First-principles data

rock-salt RbCl (Fm-3m) by DFT-PBE => top Γ-point phonon frequency ν_max with the long-range dipole-dipole (LO-TO) correction 161 cm-1, ωLO(Γ) 161 cm-1 [experiment: zone-centre LO phonon 171 cm⁻¹]
beta-germanium(IV) nitride by OFR2 => cell length a 8.059 Å, cell parameter along the c axis 3.084 Å [experiment: a = 8.028, c = 3.077 Å (β)]
Mn2Al3Si3O11(OH)3 (P21/m) by revTPSS => spin moment per Mn atom 4.18 μ_B
CeCo3B2 (P6/mmm, #191) by rVV10 => formation enthalpy -0.45 eV atom⁻¹
Cr2O3 (R-3c), on the r2SCAN+U structure by r2SCAN+U with independent particles and HSE06's gap, where absorption reaches 1 per μm => calculated optical bandgap (Eg^opt) 4.57 eV [experiment: band gap 3.3 eV (mostly optical)]
scheelite strontium tungstate (I4_1/a, #88) by r2SCAN, harmonic => top Γ-point phonon frequency ν_max with the long-range dipole-dipole (LO-TO) correction 933 cm-1
KLuW2O8 (C2/c) by PBE+D3 => formation enthalpy -2.57 eV atom⁻¹
cadmium chromium selenide spinel by DFT-PBEsol => atomic volume 21.8 Å³ per atom [experiment: volume 22.12 Å³/atom (diffraction)]